Computed values

GGA-PBEsol gives bcc Ni a magnetization M of 0.54 μ_B/atom. In the lab, Ni (bcc, Im-3m) shows a saturation moment per atom of 0.52 μB (film under 3.5 nm thick on GaAs(001)).
GGA-PBE predicts that a (010) film of FeB (about 7 Å thick) (remark: doubtful) has a spin polarisation near the Fermi level of -52.01 %.
GGA-PBE gives wolframite-type ScTaO₄(010) surface (t_film = 11.4 Å) a calculated band gap Eg of 4.04 eV.
GGA-PBE predicts that zinc blende CdO(110) surface (t_film = 10.8 Å) has a calculated Eg^dir of 0.464 eV. When bulk CdO (Fm-3m) is measured, the smallest direct gap is 2.2 eV.
SevenNet-l3i5 (machine-learned potential) predicts that Cu₂InScO₄(112̄0) surface in #164 (t_film = 4.9 Å) has a surface energy of 0.91 J/m².
r²SCANh predicts that Ba3SrTa2O9 in P-3m1 has a calculated widest DOS gap near the Fermi level EF of 4.875 eV and a calculated HOMO-LUMO energy gap ΔEHL of 4.875 eV.
PBE+D3(BJ) gives SiO₂(100) surface in #33 (t_film = 10.2 Å) an ionization potential (IP) of 6.88 eV. Experiment gives SiO2 (amorphous) an ionisation energy of 9.4 eV.
r²SCAN predicts that neutral Zn on the Mg site (Zn_Mg) in ordered Mg₀.₂₅Zn₀.₇₅O in #25 (32 atoms per supercell, pure elements as reference) has a ΔEf of 2.52 eV.
GGA-PBEsol gives PdNiInSb in #31 a formation energy per atom of -0.33 eV/atom.
SevenNet-0 (machine-learned potential) gives CsBiF6 in R-3 an atomic volume of 20.8 Å3/atom. Experimentally, it has a volume of 18.78 Å³/atom (diffraction).
HSE gives ordered YTa₀.₅Nb₀.₅O₄ in #5 a calculated widest DOS gap near the Fermi level EF of 5.207 eV and a calculated HOMO-LUMO energy gap ΔEHL of 5.207 eV.
PET-OMat-S (machine-learned potential) gives ZrTiSi2 in Pmn21 a lowest q = 0 optical phonon frequency ν_opt (minus sign if imaginary) of 156.0 cm^-1.
HSE06+D3(BJ)-ATM predicts that the (11-20) surface of InGaZnO4 in R3m (8.4 Å film) has a calculated band gap Eg of 2.88 eV. When bulk InGaZnO4 (R-3m) is measured, the band gap is 3.27 eV (powder, optical gap).
r²SCAN+D4 predicts that the (111) surface of AuBi2 in Fm-3m (12.3 Å film) has a calculated band gap Eg of 0.00 eV.
optB88-vdW gives MoNbS₄ in #187 a DOS near EF (about ±0.4 eV) of 0.369 states/eV per atom.
GGA-PBEsol gives TaWMo10 in I4/mmm a ρ of 11.79 g/cm³, a mean nearest-neighbour distance of 2.717 Å, an a-axis lattice constant of 4.447 Å, a unit-cell edge length c of 18.86 Å, an average distance from W to its 8 nearest neighbors of 2.738 Å and an average distance from Ta to its 8 nearest neighbors of 2.738 Å.